DFT results

Compound  expt.  Theory  Cell volume per atom [Å3/atom]
3R-InCuO$_2$  volume 13.60 Å³/atom (diffraction)  r2SCAN meta-GGA  13.8
distorted 1T-NbTe$_2$  volume 26.20 Å³/atom (diffraction)  r2SCAN meta-GGA  27.6